## chalcopyrite CGSe (I-42d), uniaxial strain ∥ [001]: -0.5%
PBEsol+D3(BJ) results
remark: without LO-TO splitting
highest Γ-point phonon frequency: 258 cm⁻¹
expt.: unstrained CuGaSe2 (chalcopyrite, I-42d): highest zone-centre phonon = 273 cm⁻¹ (single crystal, E mode, Raman)

## face-centered cubic copper
revPBE results
electronic density of states near the Fermi level (within about 0.2 eV): 0.308 states/eV per atom
average electron speed at the Fermi level: 10.76 10⁵ m/s

## CaPbF4 (P4/nmm)
PET-MAD-S 1.6+D3(BJ) (machine-learned potential) results
remark: without LO-TO splitting
highest Γ-point phonon frequency: 457 cm⁻¹

## SnSiO4 (P2), +2% strain along the [010] axis, no transverse cell relaxation
mBJ results
computed bandgap: 4.32 eV

## Zn6S3SeTe2 (P3m1), -1.6% (0001) biaxial strain
PBEsol results
remark: doubtful: the gap is so narrow that the bands may be inverted
hole effective mass (harmonic mean over directions): 0.238 m_e

## AgBiNCl (R3m), at p = 0.5 GPa
rev-vdW-DF2 results
relative change in volume ΔV/V_0: -0.736 %

## lanthanum sesquioxide (P6/mmm)
PBE+D3 results
computed smallest direct gap: 1.860 eV
expt.: La2O3 (C-form, Ia-3): optical gap = 5.6 eV (film, onset of strong absorption, UV absorption edge)

## CdCu2 (I4/mmm)
PBEsol results
electronic density of states near the Fermi level (within about 0.2 eV): 0.287 states/eV per atom
average electron speed at the Fermi level: 11.07 10⁵ m/s

## wurtzite GaN (P63mc)
PBEsol results
volume per atom: 11.4 Å³/atom
expt.: volume = 11.52 Å³/atom (diffraction)

## Y3TlZnP4 (P-43m)
LDA results
computed bandgap: 0.96 eV

## Ge2Y2Te5 (P-3m1), uniaxial strain ∥ [1-100]: -0.5%
PBE0@PBE results
computed smallest direct gap: 1.910 eV

## zirconium(IV) oxide (Fm-3m), fixed CeO2 cell
PBE results
lowest optical phonon frequency at Γ (imaginary shown as negative): -177.4 cm⁻¹